Computed values

| compound | symmetry | system | theory | remark | highest zone-center phonon frequency [cm-1] | measured |
|---|---|---|---|---|---|---|
| CdGa₂Se₄ (cadmium selenogallate) | P4̄2m | at the lattice parameters of ZnGa₂Se₄ | HSE06 | without LO-TO splitting | 279 | unstrained CdGa2Se4 (I-4): highest zone-centre phonon = 257 cm⁻¹ (single crystal, room-temperature Raman) |